Calculated properties

Calculations on the point defect Ni_Ti⁰ in Ti2Ni3Cu [P-3m1, no. 164] (36-atom cell) with r²SCAN (remark: doubtful: the cell, or its vacuum, may be too small for this result) yield a mean outward NN displacement Δr around the defect of -0.027 Å and a largest host-atom relaxation distance of 0.814 Å.

With r²SCAN, we obtain for the point defect Mn_Ti in MgTiFe4 [F-43m, no. 216] (1 in 4) (remark: doubtful) an electronic density of states near the Fermi level (within about 0.4 eV) of 0.793 states/eV per atom, a spin polarization near the Fermi level of -48.30 %, a total magnetic moment per cell of 36.8 μB and a largest atomic spin magnetic moment of 3.845 μB.

Calculations on CaAl2Te4 [I422, no. 97] with HSE yield a theoretical largest E_g near the Fermi energy of 2.080 eV and a theoretical occupied-unoccupied gap of 2.080 eV.

Calculations on a (110)-oriented surface of Ta5Rh4Pd [P4/mmm, no. 123] (8.0 Å film) with GGA-PBEsol yield a specific surface energy of 2.85 J m-2.

With r²SCAN, we obtain for La8AuZn2 [C2/m, no. 12] a theoretical E_g of 0.00 eV.

With HSE, we obtain for the point defect Li_Au (site 2 of 3) in Pd2Au5Zn [Pbam, no. 55] (5% Li) an electronic density of states near the Fermi level (within about 0.4 eV) of 0.213 states/eV per atom.

Calculations on the point defect V_Nb⁰ (site 2 of 2) in MgZrNb2O8 [P2, no. 3] (48-atom cell) with GGA-PBEsol yield a total magnetic moment per cell of 5 μB and a largest atomic spin magnetic moment of 1.125 μB.

Calculations on the point defect V_Se⁰ in a sheet of Ga2TeSe (32-atom cell, from the pure elements) with HSE yield an E_f of 3.05 eV.

Calculations on a (100)-oriented surface of Hg4ZnS5 [I-4m2, no. 119] (8.1 Å film) with SOGGA yield a CBM depth below vacuum of 4.61 eV.

Calculations on a (100)-oriented surface of IrGa2O6 [Pnnm, no. 58] (9.0 Å film) with N12 yield a work function of 6.86 eV.

With HSE, we obtain for Ni3Sn [I4/mmm, no. 139] a theoretical E_g of 0.00 eV. Measurements on Ni3Sn (P63/mmc) find a band gap of 0 eV (a metal, no gap).

Calculations on the point defect Ca_i⁰ in CaPt3Cu2 [P6/mmm, no. 191] (36-atom cell) with r²SCAN yield a largest host-atom relaxation distance of 0.970 Å.

With TM, we obtain for a (100)-oriented surface of LaPtGe3 [I4mm, no. 107] (4.5 Å film) a work function of 4.23 eV.

Calculations on Ba2AgCu [P2_1/m, no. 11] with r²SCAN+rVV10 yield an electronic density of states near the Fermi level (within about 0.2 eV) of 0.740 states/eV per atom.

Calculations on Ru3PtZn [C2/c, no. 15] with GGA-PBEsol yield an E_f of 0.04 eV per atom.

Calculations on WMoSn [I4/mmm] with HISS yield an electronic density of states near the Fermi level (within about 0.4 eV) of 0.238 states/eV per atom.

With r²SCAN, we obtain for Ba4CaF10 [I4/m, no. 87] an E_f of -4.17 eV per atom.

With B3LYP, we obtain for the point defect S_i⁰ in Hf4TiS10 [P-3m1, no. 164] (45-atom cell) a theoretical largest E_g near the Fermi energy of 1.210 eV and a theoretical occupied-unoccupied gap of 1.210 eV.

Calculations on a (010)-oriented surface of Pd3CuZn [Cmcm, no. 63] (8.3 Å film) with r²SCAN+SOC yield an electronic density of states near the Fermi level (within about 0.2 eV) of 0.443 states/eV per atom.

With vdW-DF-C09, we obtain for Sr2As [I4/mmm, no. 139] a theoretical occupied-unoccupied gap of 0.000 eV.

Calculations on a (100)-oriented surface of HfTa2Ge2 [P4/mbm, no. 127] (3.5 Å film) with r²SCAN yield a mean nearest-neighbor separation of 2.631 Å, a slab thickness between the outermost nuclei of 2.597 Å and a shortest nearest-neighbor distance of 2.484 Å.

With LDA, we obtain for AgSO4 [I-4] an incompressibility of 34 GPa.

Calculations on CsRb2Ag3Sb2 [R-3m, no. 166] with PET-MAD-S 1.6 (machine-learned potential) yield an E_f of -0.43 eV per atom.

With r²SCAN, we obtain for Lu substituting for Ba in cubic BaFeO3 [Pm-3m] (1 in 8) (remark: doubtful: it includes the strain energy of another functional's geometry) a ΔE_sub of -1.84 eV.

Calculations on Ag2TeI6 [P-31m, no. 162] with MGGAC (remark: doubtful) yield an effective mass of electrons of 0.76 m_0.

With r²SCAN+D3(BJ), we obtain for the point defect W_Bi (site 1 of 2) in InBi4Te7 [P-3m1, no. 164] (8.33% W) a unit-cell edge length a of 4.371 Å, a cell length c of 24.40 Å, an average of the 6 shortest interatomic distances from the doping site of 2.763 Å and a volume change per atom of -0.889 %.

Calculations on a neutral Ta-on-W antisite in Ta5W [Cmmm] (24-atom cell, Ta-rich) with PET-MAD-S 1.6 (machine-learned potential) yield an E_f of 0.00 eV.

With LDA, we obtain for the point defect Ir_Sn in kesterite Cu2ZnSnSe4 (1 in 4) a theoretical occupied-unoccupied gap of 0.000 eV.

With HSE, we obtain for Be substituting for Mg (2-fold site) in MgB7 [C2/m] (1 in 8) a theoretical largest E_g near the Fermi energy of 1.875 eV and a theoretical occupied-unoccupied gap of 1.875 eV. Experimentally, undoped MgB7 (Imma) has a band gap of 1.9 eV (single crystal, UV-vis spectroscopy).

With r²SCAN, we obtain for MgZr2Rh [P4mm, no. 99] a unit-cell edge length a of 3.249 Å, a cell length c of 7.444 Å, a D_calc of 6.544 g/cc, a mean nearest-neighbor separation of 2.851 Å and a shortest nearest-neighbor distance of 2.751 Å.

Calculations on the point defect Sc_Te⁰ in Sc10Ge3Te3 [P-62m, no. 189] (32-atom cell) with vdW-DF3-opt2 yield an electronic density of states near the Fermi level (within about 0.4 eV) of 0.934 states/eV per atom.

With r²SCAN, we obtain for a (10-10)-oriented surface of ScHf2Rh4Zn [R-3m, no. 166] (3.9 Å film) a work function of 3.76 eV.